{"compound": "MgZnO2 (magnesium zinc oxide)", "space_group": "Pmmn, no. 59", "method": "r²SCAN", "lattice parameter a [Å]": 3.003, "lattice parameter b [Å]": 4.232, "lattice parameter c [Å]": 5.989, "crystallographic density Dx [g/cm³]": 5.310, "average nearest-neighbor distance ⟨dNN⟩ [Å]": 2.100, "shortest O–neighbor distance in the first coordination shell [Å]": 2.095}
{"compound": "Sr4SiGeO8", "space_group": "F222", "system": "+2.25% shear strain between [100] and [001]", "method": "B3LYP", "calculated lowest direct bandgap [eV]": 5.677, "strain-induced change in total energy [meV per atom]": 0.866, "shear stress τ [GPa]": 0.770}
{"compound": "CsCl-type RuV", "experiment": "volume = 13.37 Å³/atom (diffraction)", "method": "OFR2", "V/N [A^3/atom]": 13.2}
{"compound": "zinc-blende CdS", "space_group": "F-43m", "experiment": "formation enthalpy = -148 kJ/mol (give or take 0.022, at 298 K, by oxide melt solution calorimetry)", "method": "WC", "formation energy per atom [eV per atom]": -0.71}
{"compound": "NaIrS2 (sodium iridium sulfide)", "space_group": "P-3m1, no. 164", "method": "GGA-PBEsol", "remark": "doubtful", "average high-frequency dielectric constant": 10.03, "directionally averaged long-wavelength refractive index": 3.167}
{"compound": "cubic SrF2", "space_group": "Fm-3m, no. 225", "system": "input space group Pnma, No. 62", "method": "PET-OMat-S (machine-learned potential)", "remark": "doubtful: a label or description may not fit the structure that was computed", "E − E_fluorite [meV per atom]": 0.530}
{"compound": "ZrTi3Pd2 intermetallic", "space_group": "Amm2, no. 38", "method": "GGA-PBEsol", "V/N [A^3/atom]": 16.6}
{"compound": "SnCa2GeSe4", "space_group": "P2/m, no. 10", "method": "TPSS", "effective mass of electrons [m₀]": 0.22}
{"compound": "CaAgCuSi2 (calcium silver copper silicide)", "space_group": "I-4m2, no. 119", "system": "under 3 GPa pressure", "method": "r²SCAN", "V/N [A^3/atom]": 17.1}
{"compound": "MnCu2GeSe3Te", "space_group": "Cm, no. 8", "method": "r²SCAN", "remark": "doubtful: the gap is so narrow that the bands may be crossed or inverted", "calculated bandgap [eV]": 0.05}
{"compound": "Sr4ZnCdBi4 intermetallic", "space_group": "Cm, no. 8", "system": "biaxially strained by +1.2% in the (001) plane", "method": "MACE-MPA-0 (machine-learned potential)", "V/N [A^3/atom]": 35.0}
{"compound": "Mg3ZnO4 (magnesium zinc oxide)", "space_group": "Pmm2, no. 25", "system": "biaxially strained by +3% in the (001) plane", "method": "r²SCAN", "strain-induced change in total energy [meV per atom]": 10.38, "average in-plane normal stress (+ tensile, − compressive) [GPa]": 5.126}
{"compound": "ScZr3C (scandium zirconium carbide)", "space_group": "Pm-3m, no. 221", "method": "r²SCAN", "lowest Γ-point phonon frequency excluding acoustic modes (imaginary reported as negative) [cm^-1]": 130.8}
{"compound": "Rh2PtSn intermetallic", "space_group": "P4/mmm, no. 123", "method": "N12", "V/N [A^3/atom]": 15.4}
{"compound": "GaGe2Sb", "space_group": "I-42d, no. 122", "method": "MACE-MPA-0 (machine-learned potential)", "remark": "without LO-TO splitting", "top zone-centre optical mode [cm^-1]": 240}
{"compound": "stannite HgCu2SiTe4", "system": "biaxially strained by +1% in the (110) plane", "method": "r²SCAN", "V/N [A^3/atom]": 28.4}
{"compound": "Hf2PdAg intermetallic", "space_group": "P4/mmm, no. 123", "system": "cell parameters taken from Lu2PdAg", "method": "OFR2", "calculated bandgap [eV]": 0.00}
{"compound": "CaBa2B2S6", "space_group": "C2/m, no. 12", "method": "HISS", "V/N [A^3/atom]": 24.0}
{"compound": "MnP-type WP", "space_group": "Pnma", "system": "+2% uniaxial strain along [100], other dimensions held", "experiment": "unstrained WP (Pnma): electron–phonon coupling constant = 0.453 (single crystal, by McMillan's formula, McMillan formula)", "method": "r²SCAN", "electron-phonon coupling parameter": 0.512, "mean free path le of conduction electrons at room temperature [nm]": 4.295}
{"compound": "FeB2 (iron boride)", "space_group": "Pmmn, no. 59", "method": "HSE", "DOS within ~0.2 eV of EF [states/eV per atom]": 0.097}
{"compound": "Sn2W2SSe7", "space_group": "P3m1, no. 156", "method": "rVV10", "V/N [A^3/atom]": 23.4}
{"compound": "chalcopyrite CdSiAs2", "space_group": "I-42d, no. 122", "system": "biaxially strained by +1% in the (100) plane", "method": "r²SCAN", "strain-induced change in total energy [meV per atom]": 1.470, "average in-plane normal stress (+ tensile, − compressive) [GPa]": 0.972}
{"compound": "KNa2BiBr6 (potassium sodium bismuth bromide)", "space_group": "R3, no. 146", "method": "PET-MAD-S 1.6 (machine-learned potential)", "formation energy per atom [eV per atom]": -1.57}
{"compound": "Pd5Sn intermetallic", "space_group": "C2/m, no. 12", "method": "GGA-PBEsol", "lowest Γ-point phonon frequency excluding acoustic modes (imaginary reported as negative) [cm^-1]": 85.06}
{"compound": "B3NP2", "space_group": "Imm2, no. 44", "system": "+3.6% strain applied along the [001] axis", "method": "GW (G0W0@HSE06)", "calculated bandgap [eV]": 1.93}
{"compound": "Ca4Ru intermetallic", "space_group": "Pm-3m, no. 221", "method": "DFT-LDA", "remark": "doubtful: it includes the strain energy of another functional's geometry", "formation energy per atom [eV per atom]": 0.18}
{"compound": "CuIrNi2Al4 intermetallic", "space_group": "Pmm2, no. 25", "method": "HSEsol", "remark": "doubtful: the k-mesh, or the interpolation on it, may be too coarse", "DOS within ~0.2 eV of EF [states/eV per atom]": 0.228}
{"compound": "Mg4ZnCdO6", "space_group": "C2/m", "method": "DFT-LDA", "calculated bandgap [eV]": 2.40}
{"compound": "Sb3Se2", "space_group": "R-3m, no. 166", "system": "-3.6% biaxial (0001) strain at constant perpendicular cell length", "method": "HSE", "remark": "without LO-TO splitting", "top zone-centre optical mode [cm^-1]": 196}
{"compound": "ScGaN2 (scandium gallium nitride)", "space_group": "Amm2, no. 38", "system": "cell parameters taken from ScInN2", "method": "PBE0", "calculated lowest direct bandgap [eV]": 1.753}
{"compound": "MgTaRh2 intermetallic", "space_group": "Fm-3m, no. 225", "method": "BEEF-vdW", "V/N [A^3/atom]": 15.7}
{"compound": "Ag4Pd4Ge (silver palladium germanide)", "space_group": "I4/mmm, no. 139", "method": "GGA-PBEsol", "remark": "without LO-TO splitting", "top zone-centre optical mode [cm^-1]": 197}